HSE06@PBE run on Rb₄GeS₄ [P4̄3m, no. 215], ε_biax = -4.5% in the (001) plane finished: calculated direct gap E_g,dir = 3.596 eV
PBE+D3(BJ) run on GaAlO₃ [R3c, no. 161], uniaxial strain ∥ [0001]: +1.6% finished: calculated direct gap E_g,dir = 3.951 eV; vs experiment: GaAlO3 (alloy, R-3c): band gap 6.45 eV (film, XPS energy-loss onset)
r2SCAN+D4 run on Cd2Zn3Se4Te [Imm2] finished: calculated direct gap E_g,dir = 1.059 eV
TASK run on GaTaAs₂Br₂ [Pm, no. 6], at 1 gigapascals finished: calculated direct gap E_g,dir = 1.059 eV
hybrid DFT (HSE06) run on Al₃GaB₂N₆ [P1, no. 1] finished: calculated direct gap E_g,dir = 5.928 eV
HSEsol run on cubic SrTiO₃ finished: calculated direct gap E_g,dir = 3.582 eV; vs experiment: smallest direct gap 3.75 eV (cubic perovskite, Γ-Γ)
DFT (r2SCAN) run on Hf3N2O3 [Cmcm] finished: calculated direct gap E_g,dir = 3.878 eV
HSE06@PBE run on CdHgZn₂S₄ [P3m1, no. 156], ε_biax = -1% in the (101̄0) plane finished: calculated direct gap E_g,dir = 1.830 eV
DFT (r2SCAN) run on h-MgO, uniaxial strain ∥ [0001]: +1.5% finished: calculated direct gap E_g,dir = 3.797 eV; vs experiment: unstrained MgO (rock-salt, Fm-3m): band gap 7.8 eV (approximate)
GW (G0W0 from PBE) run on GaAlAsSb [P3m1] finished: calculated direct gap E_g,dir = 0.730 eV
HSE06@PBE run on NaLaZr₂O₆ [Pmm2, no. 25] finished: calculated direct gap E_g,dir = 5.672 eV
GW (G0W0 from PBE) run on SnGeO₄ [Pnc2, no. 30] finished: calculated direct gap E_g,dir = 2.948 eV
HSE06@PBE run on MgZn₂O₃ [Cm, no. 8], 50% unlike-species pairs, Cm ordering finished: calculated direct gap E_g,dir = 3.388 eV; vs experiment: MgZn2O3 (alloy, P63mc): band gap 3.99 eV (film, optical transmission)
HSE03 run on CdI2-type MgI2 [P-3m1], +0.8% biaxial strain in the (0001) plane finished: calculated direct gap E_g,dir = 4.375 eV
WC run on Ga6Al2P7As [P3m1], +1.5% biaxial strain in the (0001) plane finished: calculated direct gap E_g,dir = 1.046 eV
GLLB-SC run on WMoTe4 [P-6m2] finished: calculated direct gap E_g,dir = 1.202 eV